Calculated properties

CuSiN2 [I-42d] (at 2.5 GPa) was studied in DFT (PBE), where its volume equals 10.2 Å3/atom.
monoclinic Nb4AsP3 [Cc, no. 9] (Cc order with 50% unlike pairs) was studied in PET-MAD-S 1.6 (machine-learned potential), where its volume equals 16.4 Å3/atom.
TaNbC2 [R-3m] was studied in PET-MAD-S 1.6 (machine-learned potential), where its volume equals 11.2 Å3/atom.
Within DFT (PBE), monoclinic cadmium hafnate [C2/m, no. 12] is found to have a volume of 14.1 Å3/atom.
MoGa7 [Fm-3m] was studied in DFT (PBE), where its volume equals 16.9 Å3/atom.
Within PBE+D3(BJ), 2H-WSSe [P63mc] is found to have a volume of 18.6 Å3/atom.
Within WC, tetragonal BaHg2As2 [I4/mmm, no. 139] (+1.2% uniaxial strain along [110]) is found to have a volume of 25.1 Å3/atom.
Within PBE+D3(BJ), hexagonal AlBP2 [P-6m2, no. 187] is found to have a volume of 14.5 Å3/atom.
Within r2SCAN meta-GGA, rhombohedral HfZr [R-3m, no. 166] is found to have a volume of 22.9 Å3/atom.
trigonal In2GaN3 [P3m1, no. 156] was studied in DFT-LDA, where its volume equals 13.8 Å3/atom.
Within DFT (PBE), trigonal Ga6PAs3Sb2 [P3m1, no. 156] is found to have a volume of 20.9 Å3/atom.
zinc-blende copper monochloride (started as R3m) was studied in GFN1-xTB (tight binding), where its volume equals 20.9 Å3/atom. In experiments on it, the volume is 19.90 Å³/atom (diffraction).
Within PET-MAD-S 1.6 (machine-learned potential), Hf2CN [R-3m] (+2% biaxial strain in the (11-20) plane) is found to have a volume of 12.5 Å3/atom.
Within DFT (PBEsol), trigonal MgNi2O3 [P-3m1, no. 164] is found to have a volume of 9.1 Å3/atom.
Within r2SCAN meta-GGA, cubic CaMoO3 is found to have a volume of 12.1 Å3/atom. Experiment gives CaMoO3 (Pnma) a volume of 11.84 Å³/atom (diffraction).
Within DFT-LDA, langasite-type Ba3Ga3Si2TaO14 is found to have a volume of 13.8 Å3/atom. Measurements on it find a volume of 14.17 Å³/atom (298 K, diffraction).
Na2CuF4 [P21/c] was studied in r2SCAN meta-GGA, where its volume equals 11.9 Å3/atom. Experiment gives Na2CuF4 (P21/c) a volume of 12.26 Å³/atom (diffraction).
Within r2SCAN meta-GGA, gray tin (elemental tin) is found to have a volume of 35.2 Å3/atom. Experimentally, it has a volume of 34.19 Å³/atom (diffraction).
tetragonal Na2Mn2AsBi [P4mm, no. 99] was studied in MACE-MPA-0 (machine-learned potential), where its volume equals 23.3 Å3/atom.
Au4NF [P-43m] (at 10 GPa) was studied in DFT (PBEsol) (remark: doubtful), where its volume equals 17.0 Å3/atom.
Within DFT (PBE), orthorhombic YHf2Ta [Pmm2, no. 25] is found to have a volume of 23.1 Å3/atom.
monoclinic Ni4GeSi3 [P21, no. 4] (at 6 GPa) was studied in MACE-MPA-0 (machine-learned potential), where its volume equals 12.0 Å3/atom.
Within PET-OMAD-S (machine-learned potential), Hf3ZrO8 [P-4m2] (+2.4% biaxial strain in the (001) plane) is found to have a volume of 11.3 Å3/atom.
orthorhombic tritantalum pentanitride [Cmcm, no. 63] (-2.4% biaxial strain in the (001) plane) was studied in DFT (PBE), where its volume equals 12.7 Å3/atom. Measurements on unstrained Ta3N5 (Cmcm) find a volume of 12.73 Å³/atom (diffraction).